Q: What does r²SCAN+rVV10 give for BaPb₃Se₄ (I4/mmm)?
A: The volume is 30.8 Å³ per atom.

Task: estimate the optB86b-vdW result for α-SnS (Pnma).
Answer: volume 24.4 Å³ per atom
As measured, it has a volume of 24.31 Å³/atom (diffraction).

Q: What does r²SCAN+rVV10 give for orthorhombic ZnGeN2 (Pna21)?
A: The volume is 11.3 Å³ per atom.
When ZnGeN2 (Pna21) is measured, the volume is 11.40 Å³/atom (diffraction).

Q: What does r²SCAN+rVV10 give for K₂HgTe₂ (Ibam)?
A: The volume is 37.6 Å³ per atom.

Q: What does r2SCAN give for FrUTaO₆ (Imma) (spin-restricted)?
A: The volume is 17.6 Å³ per atom.

Q: What does r2SCAN give for Tl2SrSb2Se5 (R3m)?
A: The volume is 29.9 Å³ per atom.

Task: estimate the r2SCAN result for CsIn3 (I-4m2).
Answer: volume 35.8 Å³ per atom
In the lab, CsIn3 (I-4m2) shows a volume of 34.77 Å³/atom (diffraction).

Task: estimate the r2SCAN result for Nb3Cr3C (Fd-3m).
Answer: volume 13.6 Å³ per atom

Task: estimate the r2SCAN result for Li₃Sc(BO₃)₂ (P1).
Answer: volume 9.3 Å³ per atom
Experimentally, Li3Sc(BO3)2 (P21/c) has a volume of 9.69 Å³/atom (293 K, diffraction).

Task: estimate the r2SCAN result for HgPb (P4/mmm).
Answer: volume 27.4 Å³ per atom

Task: estimate the r2SCAN result for HgTl₂Sb (P4/nmm).
Answer: volume 29.2 Å³ per atom

Task: estimate the r2SCAN result for Sc₃TlN (Pm3̄m).
Answer: volume 17.6 Å³ per atom

Task: estimate the r2SCAN result for Al4CO3S (Cmc21).
Answer: volume 13.7 Å³ per atom

Q: What does optB86b-vdW give for RbHgSb (P6₃/mmc)?
A: The volume is 36.7 Å³ per atom.

Task: estimate the LDA result for Sc₂TcAu (Fm3̄m).
Answer: volume 16.7 Å³ per atom

Task: estimate the r2SCAN result for CaAg₃O₄ (Pm3̄n).
Answer: volume 13.4 Å³ per atom

Q: What does r2SCAN give for CsKMo₂S₆ (P1)?
A: The volume is 28.5 Å³ per atom.

Q: What does r2SCAN give for KNa₂Nb₂O₄ (R3̄m)?
A: The volume is 13.3 Å³ per atom.

Q: What does r2SCAN give for KPt₅(CN)₁₁ (P1)?
A: The volume is 18.4 Å³ per atom.

Task: estimate the r2SCAN result for zincblende MgTe.
Answer: volume 33.8 Å³ per atom
Experimentally, MgTe (P63mc) has a volume of 32.42 Å³/atom (diffraction).

Task: estimate the r²SCAN+rVV10 result for InAlSe₃ (R3m).
Answer: volume 25.4 Å³ per atom

Task: estimate the r²SCAN+U result for Zn₂Mo₃O₈ (P6₃mc).
Answer: volume 11.0 Å³ per atom
In the lab, it shows a volume of 11.06 Å³/atom (293 K, diffraction).

Q: What does r2SCAN give for BaTl2 (P63/mmc)?
A: The volume is 34.6 Å³ per atom.

Task: estimate the r2SCAN result for CsThAu₄ (R3̄m).
Answer: volume 31.9 Å³ per atom

Q: What does r²SCAN+rVV10 give for K₃Sn₂GeSb₃ (P3m1)?
A: The volume is 34.6 Å³ per atom.

Q: What does r2SCAN give for BaTh(BO₃)₂ (R3̄)?
A: The volume is 15.0 Å³ per atom.

Q: What does r²SCAN+rVV10 give for AcN (R3m)?
A: The volume is 21.1 Å³ per atom.

Task: estimate the r2SCAN result for KHg₂InO₄ (C2/m).
Answer: volume 18.3 Å³ per atom

Task: estimate the r²SCAN+rVV10 result for RbBrF₂ (C2/m).
Answer: volume 21.6 Å³ per atom

Q: What does r²SCAN+rVV10 give for KHCl2 (Pnnm)?
A: The volume is 27.2 Å³ per atom.

Q: What does r²SCAN+rVV10 give for BaLa2GeF4 (R-3m)?
A: The volume is 21.1 Å³ per atom.

Task: estimate the r2SCAN result for Li4(BH4)Cl3 (Cc).
Answer: volume 14.3 Å³ per atom